## Nd(NO3)(OH)2 (P-1)
r2SCAN+rVV10 results
V/N: 11 A^3/atom

## Ga1 Nb1 Pt1 (F-43m, No. 216)
r²SCAN results
V/N: 18 A^3/atom

## Cr1 Ga1 O3 (R3c, No. 161)
r²SCAN results
V/N: 10 A^3/atom

## GaZr2SbO8 (Immm)
r²SCAN results
V/N: 12 A^3/atom

## Ba1 Nd2 O5 Pd1 (P4/mbm, No. 127)
r²SCAN results
V/N: 15 A^3/atom
measured: volume = 14.88 Å³/atom (diffraction)

## Cs2 O11 P4 (P2_12_12, No. 18)
HSE results
V/N: 22 A^3/atom

## Ba6 Fe4 Ga2 O21 Si3 (P2, No. 3)
r2SCAN+U results
V/N: 16 A^3/atom

## O8 Sc7 (Fm-3m, No. 225)
GGA-PBEsol results
V/N: 11 A^3/atom

## barium tritelluride (P-42_1m, No. 113)
r2SCAN+rVV10 results
V/N: 35 A^3/atom

## EuTa2WS6 (Amm2)
r²SCAN results
V/N: 21 A^3/atom

## Cs2Li2TiO4 (P-1)
HSE results
V/N: 17 A^3/atom

## Bi6 Pt1 Te2 (P-3m1, No. 164)
r2SCAN+D4 results
V/N: 32 A^3/atom